At the PET-OMat-S (machine-learned potential) level, MgAg2 in Immm (remark: doubtful) shows a Voigt–Reuss–Hill shear modulus of 16.19 GPa, a VRH Young's modulus of 45.13 GPa, a highest Γ-point phonon frequency of the simulation cell of 238.0 cm-1, an E − E(Fd$\bar{3}$m) of -106.8 meV atom⁻¹, a Voigt-Reuss-Hill Poisson ratio ν$_{VRH}$ of 0.394 and a longitudinal wave velocity of the polycrystalline aggregate of 3.557 km s⁻¹.

At the PBEsol level, K$_{4}$PtPd in R$\bar{3}$m, #166 shows a Voigt–Reuss–Hill shear modulus of 6.91 GPa, a VRH Young's modulus of 17.88 GPa, a c$_{11}$ of 23.27 GPa, a c$_{12}$ of 9.41 GPa and a c$_{13}$ of 10.69 GPa.

At the PET-MAD-S 1.6 (machine-learned potential) level, InGaS3 in P63/mmc shows a Voigt–Reuss–Hill shear modulus of 28.85 GPa, a VRH Young's modulus of 77.30 GPa, a c$_{11}$ of 113.9 GPa, a c$_{12}$ of 81.57 GPa, a c$_{13}$ of 47.71 GPa and a c$_{33}$ of 141.9 GPa.

At the PBEsol level, Ru$_{4}$PbSi$_{3}$ in R3, #146 (remark: doubtful) shows a Voigt–Reuss–Hill shear modulus of 83.82 GPa, a VRH Young's modulus of 219.8 GPa, a c$_{11}$ of 317.7 GPa, a c$_{12}$ of 146.1 GPa, a c$_{13}$ of 129.2 GPa and a c$_{33}$ of 300.5 GPa.

At the PET-OMat-S (machine-learned potential) level, AgAu$_{3}$ in Pm$\bar{3}$m, #221 (on the lattice of CuAu3) shows a Voigt–Reuss–Hill shear modulus of 31.00 GPa, a VRH Young's modulus of 88.24 GPa, a c$_{11}$ of 212.7 GPa, a c$_{12}$ of 181.6 GPa, a c$_{44}$ of 49.04 GPa and a Voigt-Reuss-Hill Poisson ratio ν$_{VRH}$ of 0.423.

According to PET-OMat-S (machine-learned potential), IrPtPd$_{2}$Si$_{4}$ in Pm, #6 has a Voigt–Reuss–Hill shear modulus of 72.29 GPa, a VRH Young's modulus of 189.4 GPa, a Voigt-Reuss-Hill Poisson ratio ν$_{VRH}$ of 0.310, a longitudinal wave velocity of the polycrystalline aggregate of 5.159 km s⁻¹, a transverse wave speed c$_{T}$ in a polycrystalline solid of 2.708 km s⁻¹ and a Debye temperature derived from elastic moduli of 365.6 K.

At the MACE-MPA-0 (machine-learned potential) level, MnCoB$_{2}$ in Pmn2$_{1}$, #31 shows a Voigt–Reuss–Hill shear modulus of 165.0 GPa and a VRH Young's modulus of 399.2 GPa.

At the SevenNet-l3i5 (machine-learned potential) level, GaAlO$_{3}$ in R$\bar{3}$, #148 shows a Voigt–Reuss–Hill shear modulus of 104.8 GPa, a VRH Young's modulus of 269.9 GPa, a c$_{11}$ of 386.8 GPa, a c$_{12}$ of 155.1 GPa, a c$_{13}$ of 111.3 GPa and a c$_{33}$ of 378.1 GPa.

According to MACE-MPA-0 (machine-learned potential), ordered Ta$_{0.25}$Nb$_{0.75}$N in Pmm2, #25 has a Voigt–Reuss–Hill shear modulus of 151.8 GPa, a VRH Young's modulus of 396.8 GPa, a Voigt-Reuss-Hill Poisson ratio ν$_{VRH}$ of 0.307, a longitudinal wave velocity of the polycrystalline aggregate of 7.479 km s⁻¹, a transverse wave speed c$_{T}$ in a polycrystalline solid of 3.945 km s⁻¹ and a Debye temperature derived from elastic moduli of 590.9 K.

According to PET-OMat-S (machine-learned potential), Li3Fe3PtO8 in R-3m (remark: not the ground state) has a Voigt–Reuss–Hill shear modulus of 47.27 GPa, a VRH Young's modulus of 122.6 GPa, a c$_{11}$ of 246.2 GPa, a c$_{12}$ of 80.13 GPa, a c$_{13}$ of 41.22 GPa and a c$_{33}$ of 138.3 GPa.

Measurements on AlN (P63mc) find a shear modulus of 135 GPa (isotropic average of measured elastic constants), a Young's modulus of 345 GPa (hexagonal), a C11 of 410.5 GPa (single crystal, ultrasonic pulse-echo), a C12 of 149 GPa (wurtzite, 298 K) and a C13 of 98.9 GPa (single crystal, ultrasonic pulse-echo). At the PBEsol level, AlN shows a Voigt–Reuss–Hill shear modulus of 119.3 GPa, a VRH Young's modulus of 299.0 GPa, a c$_{11}$ of 379.6 GPa, a c$_{12}$ of 137.0 GPa and a c$_{13}$ of 107.2 GPa.

According to PBEsol, CdGa$_{2}$Se$_{4}$ in I$\bar{4}$, #82 (on the lattice of CdGa2S4) has a Voigt–Reuss–Hill shear modulus of 22.31 GPa, a VRH Young's modulus of 60.46 GPa, a c$_{11}$ of 92.13 GPa, a c$_{12}$ of 48.03 GPa and a c$_{13}$ of 66.15 GPa.

At the PBEsol level, GaAl2As3 in I-4m2 shows a Voigt–Reuss–Hill shear modulus of 40.58 GPa and a VRH Young's modulus of 102.3 GPa.

At the MACE-MPA-0+D3(BJ) (machine-learned potential) level, Hg3Zn3SeTe5 in P3m1 shows a Voigt–Reuss–Hill shear modulus of 14.99 GPa, a VRH Young's modulus of 40.63 GPa, a c$_{11}$ of 67.17 GPa, a c$_{12}$ of 40.85 GPa, a c$_{13}$ of 30.33 GPa and a c$_{33}$ of 83.14 GPa.

At the PET-MAD-S 1.6 (machine-learned potential) level, WTi3Si4 in Pmm2 shows a Voigt–Reuss–Hill shear modulus of 60.72 GPa and a VRH Young's modulus of 160.2 GPa.

Experiment gives MgCO3 (R-3c) a shear modulus of 68 GPa (magnesite, single crystal, 298 K, isotropic average), a Young's modulus of 169.7 GPa (magnesite), a Poisson's ratio of 0.251 (calcite type, 298 K, Hill average of single-crystal stiffnesses, ultrasonic pulse), a longitudinal speed of sound of 8.241 km/s (calcite type, 298 K, Hill average from measured single-crystal stiffnesses, ultrasonic pulse) and a transverse speed of sound of 4.751 km/s (calcite type, 298 K, Hill average from measured single-crystal stiffnesses, ultrasonic pulse). According to PBEsol, magnesite (MgCO$_{3}$) in R$\bar{3}$c, #167 has a Voigt–Reuss–Hill shear modulus of 65.76 GPa, a VRH Young's modulus of 164.7 GPa, a Voigt-Reuss-Hill Poisson ratio ν$_{VRH}$ of 0.253, a longitudinal wave velocity of the polycrystalline aggregate of 8.128 km s⁻¹ and a transverse wave speed c$_{T}$ in a polycrystalline solid of 4.677 km s⁻¹.

According to PET-OMat-S (machine-learned potential), In$_{2}$Ga$_{2}$SbAs$_{3}$ in Pm, #6 has a Voigt–Reuss–Hill shear modulus of 27.53 GPa, a VRH Young's modulus of 69.55 GPa, a Voigt-Reuss-Hill Poisson ratio ν$_{VRH}$ of 0.263, a Vickers hardness (empirical model) of 4.157 GPa, a longitudinal wave velocity of the polycrystalline aggregate of 4.033 km s⁻¹ and a transverse wave speed c$_{T}$ in a polycrystalline solid of 2.286 km s⁻¹.

According to MACE-MPA-0 (machine-learned potential), Ta$_{4}$RhAl$_{11}$ in C222, #21 has a Voigt–Reuss–Hill shear modulus of 95.56 GPa and a VRH Young's modulus of 241.7 GPa.

At the PET-OMat-S (machine-learned potential) level, MoSiC$_{2}$ in P$\bar{4}$m2, #115 shows a Voigt–Reuss–Hill shear modulus of 54.35 GPa, a VRH Young's modulus of 150.0 GPa, a c$_{11}$ of 280.7 GPa, a c$_{12}$ of 141.4 GPa, a c$_{13}$ of 174.8 GPa and a c$_{33}$ of 358.1 GPa.

According to PBE+D3(BJ), Zr2SSe3 in P3m1 (on the lattice of Sn2SSe3) has a Voigt–Reuss–Hill shear modulus of 23.93 GPa, a VRH Young's modulus of 57.07 GPa, a c$_{11}$ of 104.2 GPa, a c$_{12}$ of 17.65 GPa and a c$_{13}$ of 7.28 GPa.

According to PBEsol, In$_{3}$P$_{2}$As in Imm2, #44 has a Voigt–Reuss–Hill shear modulus of 30.32 GPa, a VRH Young's modulus of 78.34 GPa, a Voigt-Reuss-Hill Poisson ratio ν$_{VRH}$ of 0.292, a Vickers hardness (empirical model) of 4.578 GPa and a longitudinal wave velocity of the polycrystalline aggregate of 4.514 km s⁻¹.

According to SevenNet-l3i5 (machine-learned potential), SrMg in Pm$\bar{3}$m, #221 has a Voigt–Reuss–Hill shear modulus of 9.95 GPa, a VRH Young's modulus of 26.00 GPa, a c$_{11}$ of 29.63 GPa, a c$_{12}$ of 18.90 GPa, a c$_{44}$ of 15.02 GPa and a Voigt-Reuss-Hill Poisson ratio ν$_{VRH}$ of 0.307.

At the optB88-vdW level, ordered InSe$_{0.5}$S$_{0.5}$ in R3m, #160 shows a Voigt–Reuss–Hill shear modulus of 15.85 GPa, a VRH Young's modulus of 40.38 GPa, a c$_{11}$ of 65.17 GPa, a c$_{12}$ of 21.77 GPa and a c$_{13}$ of 16.01 GPa.

At the SevenNet-l3i5 (machine-learned potential) level, TlScSSe in R3m, #160 shows a Voigt–Reuss–Hill shear modulus of 22.48 GPa, a VRH Young's modulus of 57.45 GPa, a c$_{11}$ of 79.06 GPa, a c$_{12}$ of 24.76 GPa, a c$_{13}$ of 27.44 GPa and a c$_{33}$ of 70.51 GPa.